| compound | symmetry | case | functional | result | experimental value |
|---|---|---|---|---|---|
| brizziite (sodium antimonate) | - | - | SevenNet-0+D3(BJ) (machine-learned potential) | atomic volume 13.1 A^3/atom | volume = 12.92 Å³/atom (diffraction) |
| Ti2Co3Al3 | P-4m2 | -1.5% biaxial strain in the (001) plane | PBE | length of lattice vector a 3.638 Å; c-axis length 7.941 Å; ρ_calc 5.584 g/cm3; mean NN distance 2.574 Å; minimum distance from Ti to its nearest neighbors 2.573 Å; maximum distance from Ti to its first-shell neighbors 2.748 Å | - |
| Pt | Fm-3m | - | r²SCAN | atomic volume 15.4 A^3/atom | volume = 15.08 Å³/atom (diffraction) |
| TaW2Mo2 | #12 | -0.8% (001) biaxial strain | r²SCAN | length of lattice vector a 13.05 Å; b-axis lattice constant 4.457 Å; c-axis length 2.793 Å; ρ_calc 15.30 g/cm3; mean NN distance 2.716 Å; minimum distance from Mo to its nearest neighbors 2.707 Å | - |
| Fe3CoPd2 | #156 | with the lattice vectors of Fe3CoMn2 | PBE | DOS near EF (about ±0.2 eV) 1.342 states/eV per atom; spin polarization near the Fermi level 9.41 %; maximum spin magnetic moment on a single atom 1.756 μB | - |
| WSSe | - | 2D form, both in-plane lattice constants changed by +0.75% | CHGNet 0.3.0 (machine-learned potential) | lowest optical phonon frequency at Γ (imaginary shown as negative) 161.8 cm-1 | - |
| Sn2CGe | P3m1 | - | PBE | ρ_calc 5.921 g/cm3; mean NN distance 2.344 Å; length of lattice vector a 3.941 Å; c-axis length 6.716 Å; mean radius of the first coordination shell around the tin site 2.323 Å | - |
| mercury thiogallate | #40 | +1.2% (001) biaxial strain | HSE06@PBE | computed lowest direct band-gap energy E_dir 1.599 eV | unstrained HgGa2S4 (I-4): smallest direct gap = 2.84 eV |
| HfPtS2Se2 | #10 | - | rev-vdW-DF2 | CBM effective mass 0.42 m_0 | - |
| CaMg | Pm-3m | - | MEAM (force field) | atomic volume 30.4 A^3/atom | - |
| In2GaAlSb4 | #160 | - | SevenNet-0+D3(BJ) (machine-learned potential) | bulk elastic modulus 45 GPa | - |
| B2 ScAg | - | - | r²SCAN | atomic volume 19.9 A^3/atom | volume = 19.86 Å³/atom (diffraction) |